| compound | space group | system | functional | result | experimental value |
|---|---|---|---|---|---|
| CaLu2ZrN4 | Fmm2 | - | HSE06 | computed Eg (direct) 1.55 eV | - |
| Si(CN2)2 | P-4n2 | - | PBE | density 1.27 g/cm3; atomisation energy per atom 6.08 eV per atom | - |
| GeTe | P63/mmc | - | r²SCAN+D4, harmonic | min. optical phonon freq. at Γ (DFT-r2SCAN, neg. if imag.) -101 1/cm; r2SCAN maximum zone-center phonon frequency without the nonanalytic correction 178 1/cm; lowest r2SCAN vibrational frequency among modes that double the unit cell (negative for an imaginary mode) -83 1/cm; frequency of the most unstable phonon mode from r2SCAN (negative, or 0 if all modes are stable) -101 1/cm; highest lattice vibrational frequency from the r2SCAN meta-GGA 185 1/cm | GeTe (rhombohedral, R3m): highest zone-centre phonon 122 cm⁻¹ (A1 mode, Raman) |
| IrSbS | Pca21 | - | vdW-DF3-opt2 | volume per atom 18.7 A^3/atom | volume 18.23 Å³/atom (diffraction) |
| NaCa3TiO5 | C2/m | - | r2SCAN | formation energy -2.96 eV per atom | - |
| RbCdP7 | P321 | - | r2SCAN | density 2.66 g/cm3; energy relative to competing phases 29 meV atom⁻¹; atomisation energy per atom 3.09 eV per atom | - |
| HfPtGa | P63/mmc | ISPIN = 1 | r2SCAN | density 14.58 g/cm3; atomisation energy per atom 5.89 eV per atom; density of states at the Fermi level 0.55 per eV per atom | - |
| TlMnPO4 | P63 | transition: Néel | r²SCAN+U fit to orders | Curie-Weiss temperature from energy mapping -15 K | - |